{"formula": "Pd3Ta", "sg": "Fmmm", "xc": "DFT-PBEsol", "volume per atom [Å³/atom]": 14.9, "observed": "Pd3Ta (I4/mmm): volume 15.01 Å³/atom (diffraction)"}
{"formula": "HfMoPt4", "sg": "Pmmm", "xc": "DFT-PBEsol", "E_form [eV atom⁻¹]": -0.68}